With HSE06, we obtain for Rb2TaNbO6 [Imm2] an atomic volume of 14 Å3/atom.
With HSE06, we obtain for MnScSb2 [P-3m1] a K0 of 62 GPa.
Calculations on In7GaSb8 [P-4m2] (+1.6% uniaxial strain along [110], other dimensions held) with SCAN yield a calculated E_gap of 0.0 eV.
With PBEsol, we obtain for ThCr2Si2-type BaPd2As2 (1.5 GPa) a lattice constant a of 4.423 Å, a lattice parameter c of 10.33 Å, a ρ_calc of 8.216 g/cm3, an average nearest-neighbor distance ⟨dNN⟩ of 2.713 Å, a shortest bond length from Ba to its first coordination sphere of 3.399 Å and a largest Ba–ligand distance in the first coordination shell of 3.836 Å. When BaPd2As2 (ThCr2Si2-type tetragonal, I4/mmm) at ambient pressure is measured, a = 4.489, c = 10.322 Å (single crystal, 300 K, powder X-ray diffraction).
Calculations on C13H6S12 [P-1] with HSE06+D3 yield an atomic volume of 16 Å3/atom. Measurements on it find a volume of 15.35 Å³/atom (150 K, diffraction).
With PBEsol, we obtain for Cr4Al3 [I4/mmm] (-0.8% isotropic strain within the (001) plane) an atomic volume of 12 Å3/atom.
Calculations on Li14MnCuO9 [P3] (+2% isotropic strain within the (0001) plane) with r2SCAN yield an atomic volume of 9 Å3/atom.
With r2SCAN, we obtain for In8As3Sb5 [C222] (uniaxial ε_[100] = -2.4%, ε⊥ = 0) a density of states N(E) averaged over approximately EF ± 0.4 eV of 0.396 states/eV per atom and an applied uniaxial stress (σ > 0 for tension) of -2.207 GPa.
With r2SCAN, we obtain for Ti4PtGa [I422] (+2.4% isotropic strain within the (110) plane) a strain along the (110) plane normal of -3.511 %.
Calculations on RbNaCuP [P21/m] with r2SCAN (remark: doubtful) yield a hole effective mass mh* harmonically averaged over directions of 0.909 mₑ.
Calculations on Sc3O [P6322] (+1% isotropic strain within the (0001) plane) with rSCAN yield a calculated E_gap of 0.0 eV.
Calculations on BaAu3Cu2 [P6/mmm] (with the lattice vectors of BaPt3Cu2) with HSE06 yield a c33 of 212.5 GPa, a c44 of 44.42 GPa, a Hill-averaged Poisson ratio of 0.357, a longitudinal acoustic velocity (polycrystalline average) of 3.918 km/s, a speed of sound (shear waves, polycrystal) of 1.847 km/s and a Debye temperature from elastic constants of 235.4 K.
Calculations on SnHgZnTe3 [I4mm] (1 GPa) with PBEsol yield a calculated E_gap of 0.0 eV.
With r2SCAN, we obtain for LuNi3Si2 [P6/mmm] a ρ_calc of 8.442 g/cm3, an average nearest-neighbor distance ⟨dNN⟩ of 2.419 Å, a lattice constant a of 5.079 Å, a lattice parameter c of 3.586 Å and a ⟨d⟩ from the Lu site to its 18 NNs of 3.050 Å.
With LDA, we obtain for MnCo7 [Fm-3m] (+1% isotropic strain within the (110) plane) a density of states N(E) averaged over approximately EF ± 0.2 eV of 1.646 states/eV per atom, a spin polarization ratio near the Fermi energy of -9.81 % and a maximum local spin moment of 1.606 μ_B.
Calculations on Pt5Cu [Amm2] with vdW-DF2 (remark: doubtful: it includes the strain energy of another functional's geometry) yield an enthalpy of formation of 0.1 eV/atom.
Calculations on VW [R-3m] with RPA@r2SCAN yield an enthalpy of formation of 0.3 eV/atom.
With r2SCAN, we obtain for Ag3AuHg2O8 [P-1] (+1% [100] uniaxial strain) an electron effective mass m* of 2.62 mₑ.
Calculations on Nb2Al [I4/mmm] with PET-OMat-S (machine-learned potential) yield an enthalpy of formation of -0.2 eV/atom.
With r2SCAN, we obtain for BaIrRh2In4 [R-3m] (+4.5% biaxial strain in the (11-20) plane) a calculated E_gap of 0.0 eV.
With r2SCAN, we obtain for Hf2MnOs3 [R-3m] an atomic volume of 16 Å3/atom.
Calculations on LaCoO3 [Imma] with MACE-MPA-0 (machine-learned potential) yield an atomic volume of 12 Å3/atom. Experimentally, LaCoO3 (Pm-3m) has a volume of 11.15 Å³/atom (diffraction).
Calculations on Mg2SSe [P4/mmm] with r2SCAN yield a ρ_calc of 3.494 g/cm3 and an average nearest-neighbor distance ⟨dNN⟩ of 2.665 Å.
With MACE-MPA-0 (machine-learned potential), we obtain for Ca2AgSbS4 [Imma] (Imma atomic arrangement with 62% mixed pairs) a K0 of 63 GPa.
With LDA, we obtain for Nb2Ge [I4/mmm] an enthalpy of formation of -0.3 eV/atom.
Calculations on Ti2V2Si2C [Cm] (at 3 GPa) with r2SCAN yield a density of states N(E) averaged over approximately EF ± 0.2 eV of 0.600 states/eV per atom.
With HSEsol, we obtain for Y2Co5As2 [P4/mmm] a net magnetic moment μ of 0.6 μ_B/atom.
With PBEsol, we obtain for FeIr6Al [P4/mmm] (↑↑↓ spin order) a net magnetic moment μ of 0.1 μ_B/atom.
Calculations on AsS2 [C2/m] with HSE06+D3 yield a lattice constant a of 12.30 Å, a cell parameter along the b axis of 3.673 Å, a lattice parameter c of 6.823 Å, a ρ_calc of 3.284 g/cm3, an average nearest-neighbor distance ⟨dNN⟩ of 2.162 Å and a lattice angle β of the conventional cell of 114.2 °.
Calculations on Ti3CrCN [Amm2] (spins up-up-down) with r2SCAN yield a density of states N(E) averaged over approximately EF ± 0.4 eV of 0.478 states/eV per atom, a spin polarization ratio near the Fermi energy of -1.70 % and a maximum local spin moment of 1.255 μ_B.
With SCAN, we obtain for Ti2WCo6Ni3 [R3m] a density of states N(E) averaged over approximately EF ± 0.4 eV of 0.816 states/eV per atom.
With r2SCAN, we obtain for Cu2GaTiS4 [I-4] (with the lattice vectors of Cu2GaAlS4) an average nearest-neighbor distance ⟨dNN⟩ of 2.281 Å and a ⟨d⟩ from the Ti site to its 4 NNs of 2.339 Å.